* K2CdSiTe4 (space group I-42m), I-42m order with 33% unlike pairs: HSE06 volumetric mass density 4.505 g/cm3, average nearest-neighbor distance 2.863 Å, a-axis length 8.697 Å, lattice parameter c 21.32 Å
* RuHf15 (space group Pm-3m): r2SCAN volumetric mass density 13.44 g/cm3, average nearest-neighbor distance 2.910 Å, a-axis length 7.002 Å, average distance from the Hf site to its first coordination shell 3.183 Å
* InCu6V (space group P4/mmm): r2SCAN (remark: not the ground state) volumetric mass density 8.641 g/cm3, average nearest-neighbor distance 2.594 Å, a-axis length 3.836 Å, lattice parameter c 7.145 Å, Cu-site bond length averaged over the 12 nearest neighbours 2.652 Å
* ZnMgSSe (space group R3m): HSE06 volumetric mass density 3.634 g/cm3, average nearest-neighbor distance 2.429 Å, a-axis length 4.008 Å, lattice parameter c 59.33 Å, Mg-site bond length averaged over the 4 nearest neighbours 2.491 Å
* PuAl3 (space group Pm-3m): PBEsol (remark: not the ground state) volumetric mass density 7.156 g/cm3, average nearest-neighbor distance 2.987 Å, a-axis length 4.225 Å, Al-site bond length averaged over the 12 nearest neighbours 2.987 Å; vs experiment: density = 6.862 g/cm³ (cubic, form stable above 1483 K, X-ray density), a = 4.262 Å (Cu3Au type)
* CClN (space group Pmmn): HSE06+D3 volumetric mass density 1.582 g/cm3, average nearest-neighbor distance 1.306 Å, a-axis length 3.982 Å, lattice constant b 5.711 Å, lattice parameter c 5.674 Å, average distance from the Cl site to its first coordination shell 1.605 Å; vs experiment: a = 3.977, b = 5.684, c = 5.74 Å (diffraction, on the paper's own axes)
* Mn5ZrHf4 (space group P4/mmm), spins alternating (110) planes: PBEsol volumetric mass density 11.83 g/cm3, average nearest-neighbor distance 2.699 Å
* BaSrMg2Ag2 (space group Cmmm): r2SCAN volumetric mass density 4.506 g/cm3, average nearest-neighbor distance 3.083 Å, a-axis length 6.593 Å, lattice constant b 16.45 Å, lattice parameter c 6.651 Å
* AlCo2Ta2As (space group Pmm2): HSE06 volumetric mass density 10.71 g/cm3, average nearest-neighbor distance 2.437 Å
* ZnNiBa6 (space group P-31c): r2SCAN volumetric mass density 3.791 g/cm3, average nearest-neighbor distance 3.139 Å, a-axis length 7.919 Å, lattice parameter c 15.29 Å, Zn-site bond length averaged over the 6 nearest neighbours 3.380 Å
* Au4NiPt5 (space group P4/mmm): PBEsol volumetric mass density 19.75 g/cm3, average nearest-neighbor distance 2.717 Å, a-axis length 2.779 Å, lattice parameter c 19.84 Å, Au-site bond length averaged over the 12 nearest neighbours 2.826 Å
* PbCs2ClI3 (space group Immm): HSE06 volumetric mass density 4.173 g/cm3, average nearest-neighbor distance 3.290 Å, a-axis length 5.698 Å, lattice constant b 6.301 Å, lattice parameter c 19.71 Å, Pb-site bond length averaged over the 6 nearest neighbours 3.077 Å
* AlLiSe2 (space group Aem2): HSE06 volumetric mass density 3.423 g/cm3, average nearest-neighbor distance 2.379 Å, a-axis length 8.341 Å, lattice constant b 8.060 Å, lattice parameter c 11.07 Å
* ZnSn3S4 (space group R-3m): r2SCAN volumetric mass density 5.107 g/cm3, average nearest-neighbor distance 2.788 Å, a-axis length 3.974 Å, lattice parameter c 39.21 Å, S-site bond length averaged over the 6 nearest neighbours 2.821 Å
* NiPtFe6 (space group P4/mmm), P4/mmm order with 67% unlike pairs: PBEsol volumetric mass density 10.34 g/cm3, average nearest-neighbor distance 2.457 Å
* Ni3CoGe2 (space group P3m1): PBEsol volumetric mass density 9.246 g/cm3, average nearest-neighbor distance 2.362 Å, a-axis length 3.968 Å, lattice parameter c 10.02 Å, average distance from the Co site to its first coordination shell 2.508 Å
* In2NiAg3Au2 (space group Amm2): r2SCAN volumetric mass density 12.04 g/cm3, average nearest-neighbor distance 2.842 Å, a-axis length 4.674 Å, lattice constant b 5.781 Å, lattice parameter c 10.27 Å, Ag-site bond length averaged over the 12 nearest neighbours 2.908 Å
* KB6 (space group Pm-3m): r2SCAN volumetric mass density 2.309 g/cm3, average nearest-neighbor distance 1.879 Å, a-axis length 4.213 Å, K-site bond length averaged over the 24 nearest neighbours 3.094 Å; vs experiment: density = 2.28 g/cm³ (cubic, theoretical density), a = 4.233 Å (cubic)
* MnRb2H4 (space group I4/mmm): PBEsol (remark: not the ground state) volumetric mass density 3.289 g/cm3, average nearest-neighbor distance 2.131 Å, a-axis length 3.938 Å, lattice parameter c 14.97 Å, Mn-site bond length averaged over the 6 nearest neighbours 1.910 Å
* Pb4SnS2Te3 (space group I4mm): r2SCAN volumetric mass density 7.325 g/cm3, average nearest-neighbor distance 2.966 Å, a-axis length 4.470 Å, lattice parameter c 31.65 Å, average distance from the Pb site to its first coordination shell 3.158 Å
* ReV2S6 (space group Cm): r²SCAN+D3(BJ) volumetric mass density 5.264 g/cm3, average nearest-neighbor distance 2.337 Å, a-axis length 5.427 Å, lattice constant b 9.402 Å, lattice parameter c 6.208 Å, lattice parameter β (conventional cell) 106.9 °
* SnWCa4O8 (space group P4/mmm): r2SCAN volumetric mass density 5.225 g/cm3, average nearest-neighbor distance 2.062 Å, a-axis length 3.930 Å, lattice parameter c 12.15 Å, average distance from the Ca site to its first coordination shell 2.200 Å
* Bi2Ca2O7 (space group C2/m): r2SCAN volumetric mass density 5.245 g/cm3, average nearest-neighbor distance 2.056 Å, a-axis length 7.120 Å, lattice constant b 9.988 Å, lattice parameter c 5.531 Å, lattice parameter β (conventional cell) 100.8 °
* NbPd5Si (space group P4/mmm): r2SCAN volumetric mass density 10.14 g/cm3, average nearest-neighbor distance 2.546 Å, a-axis length 3.942 Å, lattice parameter c 6.885 Å, Nb-site bond length averaged over the 12 nearest neighbours 2.796 Å